DFT results

[DFT-PBEsol] rhombohedral FrKF2 (R-3m), -3.6% equibiaxial strain in (0001): volume = 22.4 Å³/atom
[PBEsol+DMFT] hexagonal MgV4InN2 (P-6m2): largest lasting moment of a d shell in the paramagnet = 0.335 μB, largest instantaneous moment of a d shell = 1.908 μB, mass enhancement of the quasiparticles = 1.380
[DFT-HSE06] monoclinic Au3Sn6BiSb2 (C2/m), +0.75% [001] uniaxial strain: volume = 26.0 Å³/atom
[MACE-MPA-0 (machine-learned potential)] rhombohedral ordered Ga0.75Al0.25P0.25As0.75 (R3m) (remark: without LO-TO splitting): top optical phonon = 346 cm-1
[DFT-HSE06] TaB2 (Pmmn): bulk modulus = 264 GPa; vs experiment: TaB2 (AlB2-type hexagonal, P6/mmm): bulk modulus = 336.3 GPa (powder, equation of state from high-pressure X-ray diffraction)
[DFT-HSE06] RuAuF6 (R-3) (remark: not the ground state; without LO-TO splitting): top optical phonon = 639 cm-1
[DFT-PBEsol] Cr6AlGaN2 (Fm-3m): lowest optical phonon at the zone centre (negative if imaginary) = 124.3 cm⁻¹
[WC] trigonal Pd3AuInSn (P3m1): density of states within about 0.2 eV of the Fermi level = 0.407 states/eV per atom